Computed values

According to r2SCAN, ThPdPb (space group F-43m, #216) has a volume per atom of 26.7 Å3/atom.
According to r2SCAN, YMnRuO6 (space group P-31c) has a mass density of 5.35 g/cm3, an energy relative to the most stable decomposition products of -25 meV/atom and an atomisation energy per atom of 5.64 eV atom⁻¹.
According to r²SCAN+D4, ordered Au₃Se₀.₅S₁.₅ (space group Cm, #8) has a total magnetic moment per atom of 0.00 Bohr magnetons per atom.
According to r²SCAN+rVV10, Li₃Ni₂Mn₃O₈ (space group R-3, #148) has a total magnetic moment per atom of 0.25 Bohr magnetons per atom.
At the PBE level, CeYS₂ (space group R-3m, #166) shows a volume per atom of 22.2 Å3/atom.
According to r2SCAN, Na4VO4F (space group P21) has a mass density of 2.53 g/cm3, an energy relative to the most stable decomposition products of 22 meV/atom and an atomisation energy per atom of 4.56 eV atom⁻¹.
According to r²SCAN+rVV10, CuCl2 (space group I41/a) has a mass density of 3.56 g/cm3, an energy relative to the most stable decomposition products of 23 meV/atom and an atomisation energy per atom of 3.03 eV atom⁻¹. Experiment gives CuCl2 (C2/m) a density of 3.386 g/cm³ (anhydrous) and a cohesive energy of 2.85 eV per atom (heats of formation).
At the r²SCAN+U level, Mn₉O₈Br₂ (space group P-4m2, #115) shows a mass density of 4.40 g/cm3 and an energy relative to the most stable decomposition products of 45 meV/atom.
At the r2SCAN level, MgBeH4 (space group I-4) shows a volume per atom of 11.0 Å3/atom.
At the r2SCAN level, Nb₂Co₂GaSb (space group R3m, #160) shows a ΔEf of -0.41 eV atom⁻¹.
According to r²SCAN+U, Fr₄MnO₄F (space group P2₁/m, #11) has a ΔEf of -1.89 eV atom⁻¹.
According to HSE06, ZnSnP₂ (space group R3m, #160) has a theoretical direct band gap of 0.51 eV. Measurements on ZnSnP2 (chalcopyrite, I-42d) find a band gap of 1.66 eV (at Γ).
At the r2SCAN level, Re₂Ni₃Si (space group P6₃/mmc, #194) shows a volume per atom of 11.6 Å3/atom.
At the PBEsol level, GdPt4Hg (space group F-43m) shows a non-f band gap (PBEsol, valence from the Hubbard-I limit) of 0.0 eV.
At the r²SCAN+rVV10 level, AuPS4 (space group C2/c) shows a total magnetic moment per atom of 0.00 Bohr magnetons per atom.
At the r2SCAN level, RaRuPdSb2 (space group P4/nmm) shows a shear modulus G of 22 GPa and a Young modulus of 57 GPa.
At the r2SCAN level, RhSn4 (space group P4/nbm) shows a mass density of 8.27 g/cm3, an energy relative to the most stable decomposition products of 54 meV/atom, an atomisation energy per atom of 3.89 eV atom⁻¹ and a N(EF) of 0.35 per eV per atom.
According to PBE, tridymite-type AlPO₄ (space group P6₃mc, #186) has a volume per atom of 18.0 Å3/atom. Experimentally, AlPO4 (P3221) has a volume of 12.88 Å³/atom (298 K, diffraction).
At the r2SCAN level, SrMgMnSb2 (space group C2) shows a mass density of 4.64 g/cm3, an energy relative to the most stable decomposition products of 8 meV/atom and an atomisation energy per atom of 3.17 eV atom⁻¹.
At the HSE06 level, Pb7Th3Si6O25 (space group P3) shows a theoretical direct band gap of 4.05 eV.
According to r²SCAN+U, Li₅V₃Te₇O₃₀ (space group P1, #1) (remark: the magnetic order is undecided) has a largest local moment of 0.77 Bohr magnetons and a saturation magnetization of 0.04 T.
At the r²SCAN+U+V (U and V by linear response) level, Mn4NBr5 (space group P-3m1) (element: Mn) shows a maximum atomic moment m_max within r²SCAN+U+V of 4.58 Bohr magnetons.
According to HSEsol, Tl₂ZnSiSe₄ (space group I-42m, #121) has a ΔEf of -0.59 eV atom⁻¹.
At the r2SCAN level, Cu2WO6 (space group P42/mnm) shows a total magnetic moment per atom of 0.00 Bohr magnetons per atom.
At the the filling of voids (a learned potential's choice of filling) level, Co₆OF₁₁ (space group Amm2, #38) shows an inserted Li per f.u. of 1.
According to r²SCAN+rVV10, LiAsSe2 (space group Cc) has a mass density of 4.54 g/cm3, an energy relative to the most stable decomposition products of -22 meV/atom and an atomisation energy per atom of 3.16 eV atom⁻¹.
According to r2SCAN, NaCo₃CrS₅ (space group R-3m, #166) has a mass density of 3.80 g/cm3, an energy relative to the most stable decomposition products of 36 meV/atom and an atomisation energy per atom of 4.13 eV atom⁻¹.
According to r²SCAN+rVV10, Os2ZrSi (space group Fm-3m) has a shear modulus G of 113 GPa and a Young modulus of 297 GPa.
At the PBE level, Cs₂HgCrS₄ (space group I-4, #82) shows a mass density of 4.25 g/cm3, an energy relative to the most stable decomposition products of 70 meV/atom and an atomisation energy per atom of 2.99 eV atom⁻¹.
At the HSE06 level, CuGaBr₄ (space group P-42c, #112) shows a theoretical direct band gap of 3.40 eV, a mass density of 3.97 g/cm3 and an energy relative to the most stable decomposition products of -33 meV/atom.
At the r2SCAN level, Th₅Sn₃ (space group P6₃/mcm, #193) shows a total magnetic moment per atom of 0.00 Bohr magnetons per atom.
According to HSE06, Sr2Pb (space group Fm-3m) has a theoretical band gap of 0.78 eV.